orthorhombic Ca₂Pd₃Au₃ (space group Pmmm, orthorhombic) | r2SCAN meta-GGA | average volume per atom: 18 Å3/atom
orthorhombic NiPt₂Zn₈ (space group Immm, orthorhombic) | r2SCAN meta-GGA | average volume per atom: 14 Å3/atom
tetragonal Y₅Pd₂Al (space group I4/mcm, tetragonal) | r2SCAN meta-GGA | average volume per atom: 26 Å3/atom
Cs2MgGeTe4 (space group I-42m) | r2SCAN+rVV10 | average volume per atom: 38 Å3/atom
Pd4GeAs (space group Pnma) | r2SCAN meta-GGA | average volume per atom: 15 Å3/atom
tetragonal TaNiRhZn (space group I-4m2, tetragonal) | r2SCAN meta-GGA | average volume per atom: 14 Å3/atom
monoclinic C₁₅H₂₀O₂ (space group Cc, monoclinic) | r2SCAN+rVV10 | average volume per atom: 9 Å3/atom
orthorhombic PuPd₅ (space group Cmmm, orthorhombic) | r2SCAN meta-GGA | average volume per atom: 17 Å3/atom
CeMgInCl6 (space group P-31c) | r2SCAN+U | average volume per atom: 31 Å3/atom
Ba7Te5Se (space group Cmcm) | r2SCAN+rVV10 | average volume per atom: 43 Å3/atom
monoclinic RbCrP₂Se₆S (space group C2, monoclinic) | r2SCAN+rVV10 | average volume per atom: 27 Å3/atom
rhombohedral Rb₂PbHgCl₆ (space group R-3, rhombohedral) | r2SCAN+rVV10 | average volume per atom: 31 Å3/atom
triclinic K₄PbO₄ (space group P-1, triclinic) | r2SCAN meta-GGA | average volume per atom: 21 Å3/atom [experiment: volume 20.79 Å³/atom (diffraction)]
RuRhInSn (space group Pmmm) | r2SCAN meta-GGA | average volume per atom: 16 Å3/atom
monoclinic Pd₂AgS (space group P2₁/c, monoclinic) | r2SCAN meta-GGA | average volume per atom: 16 Å3/atom
triclinic C₁₃H₁₇NO₃S₃ (space group P-1, triclinic) | r2SCAN+rVV10 | average volume per atom: 9 Å3/atom
triclinic RuAs₄ (space group P-1, triclinic) | r2SCAN meta-GGA | average volume per atom: 19 Å3/atom
monoclinic NaReBr₆ (space group C2/m, monoclinic) | r2SCAN+rVV10 | average volume per atom: 29 Å3/atom
Zr2Nb2Rh (space group I4/mmm) | r2SCAN meta-GGA | average volume per atom: 19 Å3/atom
monoclinic BiHgBr₅ (space group C2/c, monoclinic) | r2SCAN+rVV10 | average volume per atom: 34 Å3/atom
arsenopyrite-type FeSbS | r2SCAN meta-GGA | average volume per atom: 16 Å3/atom [experiment: volume 16.59 Å³/atom (diffraction)]
Lu2Ni3Si5 (space group Ibam) | r2SCAN meta-GGA | average volume per atom: 14 Å3/atom
tetragonal Co₂FeGe (space group P4/mmm, tetragonal) | r2SCAN meta-GGA | average volume per atom: 12 Å3/atom
RbAcSnSe3 (space group P21/m) | r2SCAN+rVV10 | average volume per atom: 37 Å3/atom
rhombohedral Cu₂TeS (space group R3m, rhombohedral) | r2SCAN meta-GGA | average volume per atom: 21 Å3/atom
orthorhombic Sc₆PdAu₅ (space group Cmmm, orthorhombic) | r2SCAN meta-GGA | average volume per atom: 19 Å3/atom
ScZrFeCo (space group F-43m) | r2SCAN meta-GGA | average volume per atom: 16 Å3/atom
monoclinic KGd(BH₄)₄ (space group P2₁/c, monoclinic) | r2SCAN meta-GGA | average volume per atom: 10 Å3/atom
orthorhombic Tl₄ICl₃ (space group Cmmm, orthorhombic) | r2SCAN+rVV10 | average volume per atom: 35 Å3/atom
cubic LiLaNiSn (space group F-43m, cubic) | r2SCAN meta-GGA | average volume per atom: 19 Å3/atom
rhombohedral Mg₂Pd₃In₂ (space group R-3m, rhombohedral) | r2SCAN meta-GGA | average volume per atom: 18 Å3/atom
tetragonal PdSn₅ (space group I4/mcm, tetragonal) | r2SCAN meta-GGA | average volume per atom: 25 Å3/atom